crystal, space group, case, functional, remark, result, experiment
tetragonal magnesium selenate (MgSeO4), "I-4, no. 82", -, SevenNet-l3i5+D3(BJ) (machine-learned potential), -, elastic constant C44 5.19 GPa; Poisson's ratio (Hill average) 0.267; longitudinal speed of sound in a polycrystal 2.679 km/s; transverse speed of sound in a polycrystal 1.511 km/s; elastic Debye temperature 190.0 K, -
Al2ZnSnN4, Pm, -, GGA-PBEsol, -, formation energy -0.69 eV/atom, -
NaLaTe2, R-3m, -, r²SCAN, -, volume 34.8 Å³/atom, -
cubic GaAg3, "Pm-3m, no. 221", -, GGA-PBEsol, -, formation energy -0.02 eV/atom, -
cubic ZrRb2Br6, "Fm-3m, no. 225", -, r²SCAN, without LO-TO splitting, highest zone-center phonon frequency 227 cm-1, -
tetragonal NbAg2LiS4, "P-42m, no. 111", -, GGA-PBEsol, -, mean electron effective mass 1.25 m_e, -
orthorhombic mercury difluoride (HgF2), "Pnma, no. 62", +2% uniaxial strain along [100], PET-OMAD-S+D3(BJ) (machine-learned potential), -, "energy relative to the unstrained cell 0.948 meV/atom; uniaxial stress, positive in tension 1.177 GPa", -
rhombohedral Al2CaSb2, "R-3m, no. 166", -, vdW-DF3-opt2, -, density of states within about 0.2 eV of the Fermi level 0.043 states/eV per atom, -
tetragonal Mg2SrAs2, "I4/mmm, no. 139", -, SCAN, -, calculated band gap 0.83 eV, -
trigonal MoTa2Se4Te2, "P3m1, no. 156", -3.6% uniaxial strain along [11-20], rVV10, -, lattice constant a 3.522 Å; lattice constant c 20.78 Å; density 7.848 g/cm³; mean distance to the nearest neighbour 2.660 Å; shortest distance from Ta to its first shell of neighbours 2.618 Å; longest distance from Ta to its first shell of neighbours 2.654 Å, -
monoclinic TiVZr2Si4, "Pm, no. 6", -, HSE, -, calculated band gap 0.00 eV, -
PbSnSeS, Pmm2, +1% biaxial strain in the (100) plane, r²SCAN+rVV10+SOC, -, volume 27.1 Å³/atom, -
tetragonal magnesium monosulfide (MgS), "P4_2/mnm, no. 136", -, r²SCAN+D3(BJ), -, volume 23.3 Å³/atom, MgS (Fm-3m): volume 17.61 Å³/atom (diffraction)
4H(a)-tantalum(IV) selenide, -, -2% biaxial strain in the (0001) plane, HISS+SOC, -, calculated band gap 0.00 eV, "unstrained TaSe2 (phase not stated): band gap 0 eV (a metal, no gap)"
rhombohedral HgPbSe2, "R3m, no. 160", -, LDA, -, hole mass (harmonic mean over directions) 0.950 m_e; shear modulus (Hill average) 8.73 GPa; Young's modulus (Hill average) 23.67 GPa; elastic constant C11 48.57 GPa; elastic constant C12 24.77 GPa, -
orthorhombic LiC2N3, "Cmcm, no. 63", -, SOGGA, doubtful, hole mass (harmonic mean over directions) 2.494 m_e, -